{"formula": "Sr3SeO6", "sg": "R-3", "xc": "r2SCAN", "volume per atom [Å³ per atom]": 13.8}
{"formula": "LaBaSi2", "sg": "#63", "xc": "r2SCAN", "volume per atom [Å³ per atom]": 29.7}
{"formula": "Al2Mg2Po5", "sg": "#5", "xc": "r2SCAN", "volume per atom [Å³ per atom]": 36.0}
{"formula": "Y2Pt5Ge3", "sg": "C2/c", "case": "no spin", "xc": "r2SCAN", "volume per atom [Å³ per atom]": 18.1}
{"formula": "BeGd2CaO5", "sg": "#33", "xc": "r2SCAN", "volume per atom [Å³ per atom]": 11.5}
{"formula": "cyclooctasulfur oxide", "sg": "#29", "measured": "volume = 23.66 Å³/atom (diffraction)", "xc": "r2SCAN", "volume per atom [Å³ per atom]": 25.6}
{"formula": "SmBi2O4Br", "sg": "P4/mmm", "measured": "volume = 17.56 Å³/atom (diffraction)", "xc": "HSEsol", "volume per atom [Å³ per atom]": 17.1}
{"formula": "Cu2ZnSiTe3S", "sg": "P1", "xc": "r2SCAN", "volume per atom [Å³ per atom]": 24.2}
{"formula": "Zr4BN3", "sg": "#65", "xc": "r2SCAN", "volume per atom [Å³ per atom]": 12.7}
{"formula": "Sc5S2", "sg": "#15", "xc": "LDA", "volume per atom [Å³ per atom]": 18.7}
{"formula": "Hf3ZrN2", "sg": "Amm2", "xc": "r2SCAN", "volume per atom [Å³ per atom]": 15.6}
{"formula": "ordered Sc0.125In0.875N", "sg": "#8", "xc": "r2SCAN", "volume per atom [Å³ per atom]": 15.4}
{"formula": "Y4Ca3S8", "sg": "#12", "xc": "r2SCAN", "volume per atom [Å³ per atom]": 23.2}
{"formula": "pyrochlore cadmium pyroantimonate", "xc": "r2SCAN+rVV10", "volume per atom [Å³ per atom]": 12.3}
{"formula": "anhydrous magnesium sulfate", "sg": "#63", "measured": "volume = 10.96 Å³/atom (4 K, diffraction)", "xc": "r2SCAN+rVV10", "volume per atom [Å³ per atom]": 10.8}
{"formula": "SnAu2HgTe2Se2", "sg": "#5", "xc": "HSEsol", "volume per atom [Å³ per atom]": 29.2}